With DFT (r2SCAN), we obtain for Li2Sn5 (P4/mbm) a lattice constant a of 10.23 Å, a lattice constant c of 3.131 Å, a density of 6.157 g/cm³ and a mean distance to the nearest neighbour of 3.029 Å. Experiment gives it a = 10.274, c = 3.125 Å (diffraction).